Simulation summary

| Formula | Symmetry | Case | Theory | Remark | Result | experiment |
|---|---|---|---|---|---|---|
| Ti8Mn2Co3Rh3 | I4/mmm | - | DFT-PBEsol | - | density of states within about 0.4 eV of the Fermi level 0.880 states/eV per atom; spin polarisation near the Fermi level 8.49 %; largest spin moment on one atom 0.847 μB; energy of mixing from Ti4MnRh3 and Ti4MnCo3 in the P4/mmm structure 13.44 meV/atom | - |
| full-Heusler MnCo2Al | - | Cu-for-Mn substitution (Cu_{Mn}), substitution level 1/8 | MACE-MPA-0 (machine-learned potential) | - | substitution energy 0.84 eV | - |
| ScTlGeCl6 | - | (11-20) film, about 10 Å thick (on the ordered crystal's own axes) | hybrid DFT (HSE06) | - | theoretical smallest direct gap 4.217 eV | - |
| Y3CoAl3Sn2 (10-10) surface | P-62m | t_film = 12.4 Å | DFT (LDA) | - | density of states within about 0.2 eV of the Fermi level 0.574 states/eV per atom | - |
| InBi | P4_2/mnm | - | DFT-PBEsol | - | theoretical band gap 0.00 eV | - |
| GaAl4PAs4 | P1 | S-for-As substitution (S_{As}) (site 4 of 4), substitution level 1/12 | AM05 | doubtful: it includes the strain energy of another functional's geometry | substitution energy 0.19 eV | - |
| InGa6AsSb6 | P1 | neutral Ga vacancy (V_{Ga}) (site 3 of 6), 42-atom supercell, referenced to the pure elements | PET-OMat-S (machine-learned potential) | - | formation energy 2.20 eV | - |
| Cd2SnSe4 | Fmm2 | - | DFT-PBEsol | - | hole mass (harmonic mean over directions) 0.249 m_e | - |
| 2H-Ag | - | substitutional Fe impurity (Fe_{Ag}), substitution level 1/36 | r2SCAN-L | doubtful: it includes the strain energy of another functional's geometry | substitution energy 1.55 eV | - |
| HfCu4Zn | F-43m | neutral antisite Hf on the Cu sublattice (Hf_{Cu}), 24-atom supercell, referenced to the pure elements | hybrid DFT (HSE06) | doubtful: it includes the strain energy of another functional's geometry | formation energy 2.97 eV | - |
| ZrSe5 | Cmcm | - | vdW-DF2 | without LO-TO splitting | highest zone-center phonon 268 cm⁻¹ | - |
| TaMo2Se3S3 | Cm | - | MACE-MPA-0 (machine-learned potential) | doubtful: it includes the strain energy of another functional's geometry | formation energy -0.81 eV per atom | - |
| La3ZnAl3Si2 (10-10) surface | P-62m | t_film = 6.2 Å | SevenNet-l3i5 (machine-learned potential) | - | surface energy 0.88 J/m² | - |
| MgIrZn | C2/m | neutral antisite Mg on the Zn sublattice (Mg_{Zn}), supercell size: 36 atoms | DFT (r2SCAN) | - | mean outward shift of the defect site's first shell of neighbours 0.048 Å; largest shift of a host atom 0.070 Å | - |
| Y2SiS (100) surface | I4_1/amd | t_film = 11.2 Å | DFT-PBEsol | - | surface energy 0.83 J/m² | - |
| TaW2Mo | F-43m | - | TM | - | density of states within about 0.4 eV of the Fermi level 0.452 states/eV per atom | - |
| Mg12PtIn3 | P4/mmm | Cd-for-In substitution (Cd_{In}) (site 2 of 2), substitution level 1/6 | DFT (r2SCAN) | - | substitution energy 0.20 eV | - |
| YSc4N5 (100) surface | C2/m | t_film = 4.6 Å | DFT (r2SCAN) | - | work function 3.70 eV | - |
| Mn2GeBr6 | C2/m | Fe-for-Mn substitution (Fe_{Mn}), substitution level 1/8 | r2SCAN+rVV10 | - | net spin moment of the cell 39 μB; largest spin moment on one atom 4.606 μB | - |
| CuI | P-3m1 | two-dimensional (2D) nanosheet, layer count 2 | DFT (LDA) | - | electron affinity 3.34 eV | CuI (F-43m): electron affinity = 2.1 eV |
| C15 CePt2 | - | Ni-for-Pt substitution (Ni_{Pt}), substitution level 1/16 | DFT-PBEsol | - | substitution energy 0.78 eV | - |
| pyrite-type MgO2 (110) surface | - | t_film = 6.8 Å | hybrid DFT (HSE06) | - | theoretical band gap 4.30 eV | MgO2 (Pa-3): optical gap = 4.41 eV (nanostructure, UV-Vis absorption) |
| Y4ZnN3 | P6_3/mmc | neutral N self-interstitial (N_{i}), supercell size: 48 atoms | DFT (r2SCAN) | - | density of states within about 0.4 eV of the Fermi level 0.345 states/eV per atom | - |
| Mg3Zn5S8 | P3m1 | - | DFT (r2SCAN) | - | lattice constant a 3.878 Å; lattice constant c 25.42 Å | - |